Calculated properties

Formula  Symmetry  Functional  Result  measured
HfZrTiNi2Pd2As4  Pm  DFT (r2SCAN)  number of electrons in occupied 5d states per Hf atom 3.1; centre of gravity of the occupied Hf 5d states with respect to the Fermi energy -3.37 eV; number of electrons in occupied 4d states per Zr atom 3.1; centre of gravity of the occupied Zr 4d states with respect to the Fermi energy -2.99 eV; number of electrons in occupied 3d states per Ti atom 2.9; centre of gravity of the occupied Ti 3d states with respect to the Fermi energy -2.35 eV  -
K4ZrS4  P-1  r2SCAN+SOC  valence-band spin-splitting energy 0.00 meV; valence-band spin-splitting coefficient α 0.00 eV Å; conduction-band spin splitting 0.00 meV; conduction-band spin-splitting coefficient α 0.00 eV Å  -
Sc2Ti4Ni3N3  C2/c  DFT (r2SCAN)  density of states at the Fermi level 0.60 per eV per atom  -
BaSr5Te6  C2/m  hybrid DFT (HSE06)  theoretical Eg^dir 2.97 eV; theoretical energy gap including spin-orbit interaction 2.11 eV; theoretical minimum direct band gap with spin-orbit coupling 2.78 eV  -
Hf2FeGe2  C2/m  DFT (r2SCAN)  modulus of rigidity (G) 80.2 GPa; Young's modulus (Y) 203 GPa; Poisson's ratio ν 0.27; density ρ 11.1 g/cc; bulk modulus (K) 146 GPa; universal elastic anisotropy index 0.49  -
C4H8ClN5  P-1  r2SCAN+rVV10  number of electrons in occupied 3p states per Cl atom 5.7; chlorine 3p band centre (filled states only, valence band top at zero) -0.33 eV  -
MgCuIn2  Cmcm  DFT (r2SCAN)  second-order elastic constant C11 101 GPa; second-order elastic constant C12 37.9 GPa; second-order elastic constant C13 54.9 GPa; second-order elastic constant C22 119 GPa; second-order elastic constant C23 48.8 GPa; second-order elastic constant C33 98.0 GPa  -
CsCoSbCl6  P312  r2SCAN+U+rVV10  effective mass of electrons 29.00 mₑ  -
antiperovskite Nd3InN  -  DFT (r2SCAN)  density of states at the Fermi level 0.36 per eV per atom  -
La2ZrTe5  Pnma  r2SCAN+rVV10  cell volume per atom 30.8 A^3/atom  -
CePt5Sb  P-1  DFT (r2SCAN)  cell volume per atom 18.6 A^3/atom  CePt5Sb (R-3): volume = 18.37 Å³/atom (293 K, diffraction)
BaAg2GeSe2S2  C2  hybrid DFT (HSE06)  theoretical Eg^dir 1.34 eV; theoretical energy gap including spin-orbit interaction 1.29 eV  -
C12H10HgSe2  P2_1/c  r2SCAN+rVV10  ⟨V_Bader⟩(Hg) 28.3 Å^3; ⟨V_Bader⟩(C) 11.0 Å^3; ⟨V_Bader⟩(H) 6.3 Å^3; ⟨V_Bader⟩(Se) 31.2 Å^3  -
Sc2ZnSi2  P4/mbm  DFT (r2SCAN)  E_form -0.70 eV per atom  -
V2CrSi  Ama2  DFT (r2SCAN)  σ_abs/V for a small spherical nanoparticle in water at λ = 400–700 nm 8.9 μm²/μm³; σ_abs/V for a small spherical nanoparticle in water at λ = 700–1350 nm 3.1 μm²/μm³  -
Li4CoGeO6  C2  r2SCAN+U shifted to the HSE06 gap  direct optical absorption onset E_onset at 1 μm⁻¹ 2.93 eV; theoretical absorption edge offset above Eg 0.07 eV; direct optical absorption onset E_onset at 10 μm⁻¹ 3.58 eV; optical absorption coefficient for vertical transitions at a wavelength of 589 nm 0.00 per μm; photovoltaic efficiency limit of a 0.5 μm film from direct optical transitions 4.8 %  -